| Crystal | Space group | Case | observed | Functional | Remark | Result |
|---|---|---|---|---|---|---|
| intermetallic Fe<sub>3</sub>Pt<sub>6</sub>Ni<sub>2</sub>Ag | C2/m | biaxial ε<sub>∥</sub> = +2.4%, (010) plane | - | DFT-PBE | - | calculated band-gap energy 0.0 eV |
| NaMnBi | P4/nmm | -1.5% biaxial strain in the (110) plane | - | DFT-PBE | doubtful: the result may have an error that comes from the set-up or the analysis | conduction-band effective mass 1.25 m_e |
| NbTa | P4/mmm | - | - | DFT-PBE | - | average volume per atom 19 Å3/atom |
| ordered Sn<sub>0.5</sub>Ge<sub>0.5</sub> | I-4m2 | biaxial ε<sub>∥</sub> = +1.6%, (001) plane | - | DFT (r2SCAN) | - | density of electronic states g(E) within roughly 0.2 eV on either side of the Fermi level 0.085 states/eV per atom; strain energy E<sub>s</sub> 3.650 meV per atom; average in-plane stress (tensile positive) 1.332 GPa |
| L12 LuAl<sub>3</sub> | Pm-3m | biaxial ε<sub>∥</sub> = +2%, (001) plane | - | DFT-PBE | without LO-TO splitting | ω<sub>max</sub>(Γ) 271 cm-1 |
| ordered ScIn<sub>0.5</sub>Ga<sub>0.5</sub>O<sub>3</sub> | P-3m1 | ε_[0001] = -0.75%, uniaxial | - | SevenNet-l3i5 (machine-learned potential) | - | average volume per atom 13 Å3/atom |
| Cu<sub>2</sub>ZnSnSSe<sub>3</sub> | Cm | biaxial ε<sub>∥</sub> = +2%, (001) plane | - | PBEsol+D3(BJ) | - | average volume per atom 21 Å3/atom |
| delafossite CuTaN2 | R-3m | +1.6% biaxial strain in the (10-10) plane, other dimensions held | unstrained CuTaN2 (R-3m): optical gap = 1.5 eV (powder, diffuse reflectance) | DFT-PBE | - | calculated band-gap energy 0.5 eV |